DFT results

PET-OMAD-S (machine-learned potential) run on rhombohedral Mg₂SiGeO₆ (R3, No. 146) finished: atomic volume = 9.3 A^3/atom
PET-OMAD-S (machine-learned potential) run on trigonal MgGeN₂ (P3m1, No. 156), +1.5% biaxial strain parallel to (0001) finished: atomic volume = 12.3 A^3/atom
GGA-PBE run on rock salt SrO finished: atomic volume = 17.5 A^3/atom; vs experiment: volume = 17.01 Å³/atom (diffraction)
GGA-PBEsol run on tetragonal TaNbSi₄ (P4/mmm, No. 123) finished: bulk modulus = 188 GPa